compound	space group	case	theory	remark	result	observed
Hf3IrSi3	C2/m	-	r2SCAN	-	shear modulus 98 GPa; Young's modulus 250 GPa	-
CuMgTeSe3O10	P1, #1	-	r2SCAN+rVV10	-	largest atomic moment 0.65 μB; magnetisation 0.00 T; lead of parallel spins over the best other order -3 meV per magnetic atom	-
Si2O3Cl2	R-3, #148	-	r2SCAN+rVV10	-	formation energy -2.48 eV/atom	-
Dy2Ru2O7	Fd-3m	-	HSE06	4f levels left out	computed band gap 1.57 eV	-
Zr6Al4N3	Cmcm, #63	-	LDA	-	shear modulus 94 GPa; Young's modulus 236 GPa	-
Cu23O12	P-3m1, #164	-	r2SCAN	-	density 6.09 g/cm³; energy above competing phases 45 meV/atom; cohesive energy 4.02 eV/atom; states at Fermi level 0.34 per eV per atom	-
Mg3B4	R-3m, #166	-	r2SCAN	-	shear modulus 79 GPa; Young's modulus 192 GPa	-
K2ZnSnO3	P213, #198	-	r2SCAN	-	density 3.51 g/cm³; energy above competing phases 60 meV/atom; cohesive energy 3.66 eV/atom	-
Hf3Zr2TaC4N2	Pmma, #51	-	PBEsol	-	volume 11.8 Å³/atom	-
beryllium monosulfide (BeS)	Cc, #9	-	r2SCAN	-	volume 15.3 Å³/atom	-
Th2Co2In	P4/mbm, #127	-	r2SCAN	-	magnetic moment 0.00 μB/atom	-
Sc6Co2Ga	Immm, #71	-	r2SCAN	-	shear modulus 40 GPa; Young's modulus 102 GPa	-
Bi16Ge2Si10O47(O2)	P1	-	HSE06	-	computed band gap 5.01 eV	-
tricalcium tungstate (Ca3WO6)	R-3, #148	-	r2SCAN	-	bulk modulus 119 GPa	-
(001) Cu6PtO8 surface	C2/m, #12	-	r2SCAN	-	adsorption energy of H2O by r2SCAN -0.59 eV; adsorption energy of NH3 by r2SCAN -0.88 eV; adsorption energy of H2O less that of NH3 by r2SCAN 0.28 eV	-
Ga3Te2S	Cm, #8	-	optB86b-vdW	-	volume 27.7 Å³/atom	-
InGaN2	P-4m2, #115	-	HSEsol	-	computed band gap 1.24 eV	In0.5Ga0.5N (alloy, wurtzite, P63mc): band gap = 1.75 eV (film, 295 K, optical absorption)
(110) CdBeO2 surface	Pna21, #33	-	r2SCAN	-	surface energy 1.08 J/m2	-
ThMn6Pt21	R-3, #148	-	r2SCAN	-	shear modulus 72 GPa; Young's modulus 196 GPa	-
TiV2O6	P42/mnm, #136	-	r2SCAN+U	-	shear modulus 125 GPa; Young's modulus 322 GPa	-
ZrPdHg	Pnma	-	r2SCAN	-	magnetic moment 0.00 μB/atom	-
Ni5Al6O8(AsO4)4	C2/m, #12	-	r2SCAN+U	-	computed band gap 3.16 eV	-
cotunnite-type europous fluoride	-	-	r2SCAN	-	density 7.15 g/cm³; energy above competing phases 6 meV/atom; cohesive energy 5.40 eV/atom	EuF2 (cubic, Fm-3m): density = 6.5 g/cm³
Ti6W3Re3C12H	P-62m	no spin	r2SCAN	-	formation energy -0.37 eV/atom	-
cupric telluride (CuTe)	P-3m1, #164	face: (0 0 1)	RPBE	on (0001)	potential of zero charge in RPBE 0.67 V; double layer's capacitance in RPBE 13.5 μF/cm²	-
Sr2SnS3	P21/m	-	HSE06+D3	-	magnetic moment 0.00 μB/atom	-
(10-12) Nb14CrB30 surface	P6/mmm, #191	-	r2SCAN	-	work function 4.18 eV	-
PbHgZn5In8Se20	I-4, #82	-	r2SCAN+rVV10	-	volume 26.9 Å³/atom	-
KLaTi2Bi2O2	P4/nmm	-	r2SCAN+rVV10	-	magnetic moment 0.00 μB/atom	-
(0001) Li6Mg5Ni14Cu4Bi16 surface	R-3m, #166	-	RPBE	-	adsorption energy of H by RPBE 0.00 eV	-
Sc5Hf5C2N8	R-3m	(01-120) surface	the study of adsorption in HSE06+D4 (starting from r2SCAN's structures)	-	adsorption energy of H by HSE06+D4 -0.36 eV	-
hafnium metal (Hf)	P6/mmm, #191	-	r2SCAN	-	magnetic moment 0.00 μB/atom	-